Simulation summary

According to r2SCANh, ZnCa₂N₂ (space group I4/mmm) has a theoretical band-gap energy of 1.62 eV. Experimentally, it has a band gap of 1.6 eV (crystalline ZnCa2N2, powder).
According to r2SCAN+rVV10, In₂RbBr₆ (space group P4̄) has an atomic volume of 36.6 Å3/atom.
According to r2SCAN+U, double perovskite FeMnLa₂O₆ (space group P2₁/c) has a net magnetic moment μ of 0.00 Bohr magnetons per atom.
According to r2SCAN+U, MnLiRbI₄ (space group I4̄) has a D_calc of 3.47 g cm⁻³ and an energy relative to competing phases of 39 meV/atom.
According to PBE, LaTaO4 (space group I41/amd) has a theoretical band-gap energy of 4.46 eV.
At the PBE level, HfNi3Sn2 (space group P-3m1) shows a net magnetic moment μ of 0.00 Bohr magnetons per atom.
At the PBE level, BaTe (space group P63/mmc) shows a D_calc of 5.00 g cm⁻³, an energy relative to competing phases of 33 meV/atom and a cohesive energy (E_coh) of 3.94 eV/atom. In the lab, BaTe (Fm-3m) shows a cohesive energy of 707 kJ/mol (heats of formation). In the lab, BaTe (phase not stated) shows a density of 5.13 g/cm³ (cubic).
At the HSE06 level, SnMgLi₂Se₄ (space group Pmn2₁) shows a theoretical minimum direct band gap of 2.64 eV. Experiment gives it a band gap of 2.62 eV (orthorhombic diamond-like, powder, 300 K, UV-vis-NIR diffuse reflectance).
According to r2SCAN+rVV10, RhPdSe₂I₂ (space group C2/m) has an enthalpy of formation of -0.37 eV/atom.
At the r2SCAN+U level, Al₃FeO₆ (space group Pna2₁) shows an enthalpy of formation of -2.94 eV/atom.
At the r2SCAN level, Ru₅Re₂B₁₃ (space group P6̄m2) shows an occupied Ru d-band center of -4.23 eV.
According to HSE06, CsAl(SO4)2 (space group P-3m1) has a theoretical minimum direct band gap of 7.57 eV.
According to r2SCAN+rVV10, TiHgTl₂Te₄ (space group I4̄2m) has a shear modulus of elasticity of 14 GPa and a Young modulus of 35 GPa.
At the r2SCAN level, Ni₂Li₆N₃ (space group Amm2) shows an atomic volume of 11.2 Å3/atom.
At the r2SCAN with spin-orbit coupling, self-consistent level, polar OsLiO₃ shows a MCA constant K from self-consistent r2SCAN calculations of 6.98 MJ/m³ and a MAE per magnetic atom (r2SCAN, self-consistent) of 2.131 meV.
According to HSE06, FeSeS (space group P2₁3) has a theoretical minimum direct band gap of 1.84 eV.
At the r2SCAN level, Rb₂CaSe₂O₆ (space group R3̄m) shows a theoretical minimum direct band gap of 5.00 eV.
At the PBE level, SnSi₃Te₆ (space group R3̄m) shows an enthalpy of formation of -0.06 eV/atom.
At the r2SCAN level, Nb₆SbTe (space group Pm3̄) shows a bulk elastic modulus of 181 GPa.
According to r2SCAN, UGeAs (space group I4/mmm) has an enthalpy of formation of -0.67 eV/atom.
At the r2SCAN level, RhFe₃Sr₂Si₄ (space group P4̄m2) shows an atomic volume of 17.6 Å3/atom.
According to r2SCAN, NbScMn₂O₆ (space group R3) has a max. atomic moment of 4.09 μ_B, a magnetization of 0.00 T and a lowest energy among non-FM spin configurations, referenced to FM of -47 meV per magnetic atom.
At the r2SCAN with independent particles and HSE06's gap level, Eu₄CaBr₄F₆ (space group I4/mmm) (gap: HSE06, wavelength: 589, thickness: 500) shows an ion-clamped dielectric constant within the independent-particle approximation (IPA) of 3.21.
At the PBE level, LuSrNaCl₆ (space group P3̄1c) shows a net magnetic moment μ of 0.00 Bohr magnetons per atom.
At the r2SCAN+rVV10 level, Pu₃RaRb₄O₁₂ (space group Cm) shows an enthalpy of formation of -2.61 eV/atom.
At the PBE level, Na₂SeO₃ (space group P6₃) shows an enthalpy of formation of -1.42 eV/atom. Experiment gives Na2SeO3 (P21/c) a formation enthalpy of -958.6 kJ/mol (298 K).
According to r2SCAN, Lu2Ni2Pb (space group Immm) has a shear modulus of elasticity of 32 GPa and a Young modulus of 86 GPa.
According to DD-RSH-CAM with spin-orbit coupling, InTeCl (space group P21/c) has a theoretical DD-RSH-CAM minimum direct gap minus fundamental gap of 0.00 eV.
According to r2SCAN+U, MnO₂ (space group P3̄1m) has an enthalpy of formation of -1.76 eV/atom. Measurements on MnO2 (pyrolusite, β, P42/mnm) find a formation enthalpy of -520.03 kJ/mol.
According to PBE, Co₅CeP₃ (space group Cmcm) has an enthalpy of formation of -0.81 eV/atom.
At the r2SCANh level, ScAuO₂ (space group R3̄m) shows a theoretical band-gap energy of 2.90 eV.
According to r2SCAN+rVV10, MnRb₂I₆ (space group I4/m) has an enthalpy of formation of -1.02 eV/atom.